Calculated properties

Within hybrid DFT (HSE06), tetragonal SrTiO₃ in I4/mcm (remark: without LO-TO splitting) is found to have a maximum zone-center phonon frequency (no LO-TO splitting) of 856 cm-1. Experiment gives SrTiO3 (cubic perovskite, Pm-3m) a highest zone-centre phonon of 546.1 cm⁻¹ (single crystal, 300 K, FTIR reflectivity).